DFT results

As measured, Ta2O5 (phase not stated) has a band gap of 4.0 eV (n-type). Calculations on B-Ta2O5 [C2/c] with hybrid DFT (HSE06) yield a computed bandgap of 4.73 eV.
Experimentally, Ga2O3 (beta, monoclinic, C2/m) at ambient pressure has a band gap of 4.6 eV (powder, 300 K, diffuse reflectance). With DFT-LDA, we obtain for bixbyite gallium(III) oxide (at 6 gigapascals) a computed bandgap of 2.79 eV.
In the lab, unstrained ZnSe (wurtzite, P63mc) shows a band gap of 2.8 eV. With DFT (PBEsol), we obtain for wurtzite zinc(II) selenide [P6_3mc] (shear strain of +1.8% between the [11-20] and [1-100] directions) a computed bandgap of 1.24 eV.
With TM, we obtain for HfRh4Zn2Si [P4/mmm] a D(E) averaged from about 0.2 eV below to about 0.2 eV above EF of 0.217 states/eV per atom.
Calculations on MgLaZnIn2 [I4mm] with WC yield a volume per atom of 23.8 Å3/atom.
Calculations on Sr2Mg3O5 [Immm] with DFT-LDA (remark: doubtful: it includes the strain energy of another functional's geometry) yield an E_f of -2.97 eV/atom.
Calculations on CdZn4O5 [R3m] with DFT (PBEsol) (remark: without LO-TO splitting) yield a highest optical phonon frequency at Γ of 568 cm-1.
With DFT-LDA, we obtain for HfIrSn [F-43m] a volume per atom of 20.3 Å3/atom.
With DFT (r2SCAN), we obtain for Al4CN2O [I-42m] (at 3 gigapascals) a volume per atom of 10.6 Å3/atom.
Calculations on AsGa3N4 [R3m] (at the lattice parameters of InGa3N4) with DFT (r2SCAN) yield a lowest ω_opt(Γ) (< 0 if imaginary) of -67.97 cm-1.
Calculations on Rh3Cu [P4/mmm] with DFT-LDA (remark: doubtful: it includes the strain energy of another functional's geometry) yield an E_f of 0.07 eV/atom.
Calculations on Ti3Cu [Fm-3m] (at the lattice parameters of Ti3Ir) with DFT-LDA yield a magnetic moment per atom of 0.00 Bohr magnetons per atom.
Calculations on TaNb2Ag6In3 [Cmmm] with r2SCAN+D3(BJ)+SOC yield an E_f of 0.17 eV/atom.
Calculations on ZrSnO4 [I-4m2] ((001) biaxial strain, ε = +2.4%) with rigid-ion Morse (force field) yield a volume per atom of 14.1 Å3/atom.
With PET-MAD-S 1.6 (machine-learned potential), we obtain for KPbSeI [R3m] a B0 of 24 GPa.
Calculations on WNb2C3 [Cm] with hybrid DFT (HSE06) yield a computed bandgap of 0.00 eV.
Calculations on InSb2GaAlAs5 [Cm] with DFT (PBEsol) yield a volume per atom of 26.6 Å3/atom.
With LAK, we obtain for Sn5GeSi3C [Cm] (remark: doubtful: it includes the strain energy of another functional's geometry) an E_f of 0.38 eV/atom.
With DD-RSH-CAM, we obtain for Al4PAs2Sb [I-42m] (uniaxial strain ∥ [100]: +1%) a computed Eg^dir of 1.776 eV.
With HSEsol+SOC, we obtain for Cd3Zn4O7 [R3m] a computed Eg^dir of 1.195 eV.
With optPBE-vdW, we obtain for CaPd3B [P4mm] (remark: without LO-TO splitting) a highest optical phonon frequency at Γ of 507 cm-1.
With DFT (r2SCAN), we obtain for BaCa2SrNb2O9 [P-3m1] a relative permittivity εr (electronic contribution, averaged over directions) of 3.684, a long-wavelength index of refraction (isotropic average) of 1.919 and a birefringence (ne − no) of -0.173.
With DFT (r2SCAN), we obtain for Ni2SnO4 [Fd-3m] (remark: not the ground state) a lowest ω_opt(Γ) (< 0 if imaginary) of 145.7 cm-1.
Calculations on ordered AlP0.4Sb0.6 [R3m] with GAM yield a computed bandgap of 0.34 eV.
With MACE-MPA-0 (machine-learned potential), we obtain for Zn4Cu [I4/mmm] (on the lattice of Pt4Cu) a lowest ω_opt(Γ) (< 0 if imaginary) of 43.94 cm-1.
Calculations on CsCoS2 [Immm] (uniaxial strain ∥ [001]: -1.2%) with MACE-MPA-0 (machine-learned potential) (remark: doubtful: it relaxed to a cell whose proportions differ from the given one's by over 8%) yield a volume per atom of 27.9 Å3/atom.
Calculations on BiSbTe3 [P2_1/m] with DFT (r2SCAN) yield a volume per atom of 36.8 Å3/atom.
Calculations on InGa3PSb3 [P3m1] with r2SCAN+SOC yield a D(E) averaged from about 0.2 eV below to about 0.2 eV above EF of 0.058 states/eV per atom.
With hybrid DFT (HSE06), we obtain for Sn5S2SeTe2 [C2/m] an E_f of -0.30 eV/atom.
With r2SCAN+SOC, we obtain for LaGa2Sb [P4/mmm] a D(E) averaged from about 0.2 eV below to about 0.2 eV above EF of 0.395 states/eV per atom.
With DFT (r2SCAN), we obtain for Cs2PdSe2 [Immm] an orientationally averaged effective hole mass (harmonic average) of 1.217 m_e.
With PBEsol+D3, we obtain for LiLa2CuO2S2 [P-4m2] (remark: without LO-TO splitting) a highest optical phonon frequency at Γ of 499 cm-1.